At the r²SCAN+D3(BJ) level, In5GaSb6 (P3m1) shows a calculated band gap of 0.00 eV. At the PBEsol level, YAgTe$_2$ (P$\bar{4}$2$_1$m) (-2% [110] uniaxial strain) (remark: doubtful) shows a static permittivity of 18.6. According to MACE-MPA-0 (machine-learned potential), cesium manganese triiodide (P6$_3$/mmc) (under +1.2% shear between [1$\bar{1}$00] and [0001]) has an energy relative to the unstrained cell of 0.028 meV/atom and a shear stress of 0.018 GPa. At the GW (G₀W₀@LDA) level, hexagonal gallium mononitride shows a calculated band gap of 2.93 eV. Experiment gives it a band gap of 3.45 eV (298 K, direct). According to SevenNet-0 (machine-learned potential), rock salt scandium(III) nitride has a volume of 11.5 Å³/atom. Experimentally, it has a volume of 11.46 Å³/atom (diffraction). At the PBEsol level, Pb2Mn2PAs (P4mm) (on the lattice of Na2Mn2PAs) shows a density of states within about 0.2 eV of the Fermi level of 0.822 states/eV per atom and a largest spin moment on one atom of 2.096 μB. At the PBEsol level, In$_2$GaAlO$_6$ (Cm) (biaxially strained by -2% in the (001) plane) shows a lattice constant a of 12.02 Å, a lattice constant b of 3.136 Å, a lattice constant c of 6.010 Å, a density of 6.223 g/cm³, a mean distance to the nearest neighbour of 1.909 Å and a shortest distance from In to its first shell of neighbours of 2.021 Å. According to PBEsol, GeSiO$_4$ (I$\bar{4}$) (biaxially strained by +1.2% in the (110) plane) has a mean electron mass of 0.55 m_e. According to PBE, La2Ir2Ga3Sb3 (Cm) (+2% biaxial strain in the (001) plane) has a longest distance from Ir to its first shell of neighbours of 2.626 Å and a strain normal to the (001) plane of -1.950 %. According to PBEsol, NiC3P4 (I-42m) has a density of states within about 0.2 eV of the Fermi level of 0.044 states/eV per atom. At the r²SCAN+rVV10 level, HfZrTiN$_3$ (Imm2) shows a density of states within about 0.2 eV of the Fermi level of 0.385 states/eV per atom. At the r2SCAN level, Cd$_2$SSe (P4/mmm) shows a density of 6.440 g/cm³, a mean distance to the nearest neighbour of 2.784 Å, a lattice constant a of 3.944 Å, a lattice constant c of 5.567 Å and a mean distance from the Cd site to its 6 nearest neighbours of 2.787 Å.